First-principles data

With DFT (r2SCAN), we obtain for WPd<sub>6</sub>Cu<sub>5</sub> (Cmmm, #65) a V/N of 13.6 A^3/atom.
Calculations on Th<sub>3</sub>N<sub>4</sub> (R-3m, #166) with hybrid DFT (HSE06) yield a calculated lowest direct bandgap of 2.86 eV, a calculated band-gap energy (incl. SOC) of 2.28 eV and a calculated E<sub>g</sub>^dir (with SOC) of 2.76 eV. In the lab, it shows a band gap of 1.7 eV.
Calculations on As2Se3 (Pnma) with r2SCAN+rVV10 yield an average As Bader charge of 0.60 e and an average Se Bader charge of -0.40 e.
With DFT (r2SCAN), we obtain for TaFeRh<sub>2</sub> (P4/mmm, #123) a zz component of the Rh electric-field-gradient tensor in its principal axis system of 4.94 ×10²¹ V/m² and a quadrupole asymmetry parameter for rhodium of 0.95.
Calculations on Ag<sub>3</sub>Bi<sub>2</sub>SnSe<sub>6</sub> (C2/m, #12) with DFT (r2SCAN) yield a shortest Ag–Se distance of 2.84 Å, a shortest Sn–Se distance of 2.91 Å and a shortest Bi–Se distance of 2.94 Å.
With DFT (r2SCAN), we obtain for SrZnAsO (P-3m1, #164) a Zn 3d electron count per atom (filled states) of 10, a centroid of the occupied Zn 3d PDOS (E<sub>VBM</sub> = 0) of -7.47 eV, an As 4s electron count per atom (filled states) of 1.7, a centroid of the occupied As 4s PDOS (E<sub>VBM</sub> = 0) of -11.49 eV, an As 4p electron count per atom (filled states) of 4.2 and a centroid of the occupied As 4p PDOS (E<sub>VBM</sub> = 0) of -3.30 eV.
With r2SCAN+rVV10, we obtain for CsNa<sub>2</sub>LaCl<sub>6</sub> (R3, #146) an energy separation ΔE to the next valence band of 0.00 eV.
With DFT (r2SCAN), we obtain for Y<sub>6</sub>Ag<sub>5</sub>Ga (Cmmm, #65) a ρλ along the worst axis of 23.3 ×10⁻¹⁶ Ω m².
Calculations on Cs<sub>2</sub>RhOCl<sub>5</sub> (Cmcm, #63) with r2SCAN+rVV10 yield an average Cs Bader charge of 0.88 e, an average Rh Bader charge of 1.38 e, an average O Bader charge of -0.45 e and an average Cl Bader charge of -0.54 e.
With DFT (r2SCAN), we obtain for the 99Ru Mössbauer resonance in Y<sub>6</sub>NiRu (Pmc2<sub>1</sub>, #26) a Ru IS vs. Ru metal of 0.26 mm/s, a quadrupole coupling eQV_zz at the Ru site of 0.50 mm/s, a zz component of the Ru electric-field-gradient tensor in its principal axis system of 6.44 ×10²¹ V/m² and a quadrupole asymmetry parameter for ruthenium of 0.61.
Calculations on RhO2 (Pa-3) with DFT (r2SCAN) yield a V/N of 9.5 A^3/atom.
Calculations on Sr2Fe3Sb(PO4)6 (R3) with r2SCAN+U yield a stiffness matrix element C<sub>15</sub> of -1.1 GPa.